When K$_3$AlH$_6$ (potassium hexahydridoaluminate) (space group P2$_1$/c, #14) is calculated with r2SCAN, the formation enthalpy is -0.3 eV/atom.
We ran r2SCAN on Pd$_4$Sb (space group I4/m, #87) and found that its formation enthalpy is -0.3 eV/atom.
We ran PBE on ThAu2Zn2 (space group I4/mmm) and found that its formation enthalpy is -0.5 eV/atom.
We ran r2SCAN on S-MgCuAl$_2$ and found that its formation enthalpy is -0.2 eV/atom. In experiments on it, the formation enthalpy is -63.3 kJ/mol.
When Ti$_2$Mo$_5$S$_{13}$ (space group R3, #146) is calculated with r2SCAN, the formation enthalpy is -1.1 eV/atom.
When TaWSi$_4$ (space group Cmmm, #65) is calculated with r2SCAN, the formation enthalpy is -0.3 eV/atom.
When In2TeO6 (space group P42/mnm) is calculated with r²SCAN+rVV10, the formation enthalpy is -1.6 eV/atom.
When Sc$_2$S$_3$ (scandium(III) sulfide) (space group R$\bar{3}$c, #167) is calculated with r2SCAN, the formation enthalpy is -2.2 eV/atom. When Sc2S3 (Fddd) is measured, the formation enthalpy is -1171.5 kJ/mol (298 K).
When Rb2BeO2 (space group P21/c) is calculated with r2SCAN, the formation enthalpy is -1.9 eV/atom.
We ran HSE06+D3 on BiHg4S2Cl5 (space group P21) and found that its formation enthalpy is -0.7 eV/atom.
We ran PBE on B2 osmium monosilicide and found that its formation enthalpy is -0.3 eV/atom. When OsSi (P213) is measured, the formation enthalpy is -65.2 kJ/mol (298 K).
When BaSr$_6$O$_2$(O$_2$)$_5$ (space group C2/m, #12) is calculated with r2SCAN, the formation enthalpy is -2.2 eV/atom.
We ran r²SCAN+rVV10 on scandium aluminate perovskite and found that its formation enthalpy is -3.6 eV/atom.
When Ca$_5$Y$_2$Se$_8$ (space group Immm, #71) is calculated with r2SCAN, the formation enthalpy is -2.3 eV/atom.
When Na$_2$CaP$_4$O$_{12}$ (space group P4/nbm, #125) is calculated with r2SCAN, the formation enthalpy is -2.6 eV/atom.
We ran r²SCAN+rVV10 on LaSnI (space group P$\bar{3}$m1, #164) and found that its formation enthalpy is -1.2 eV/atom.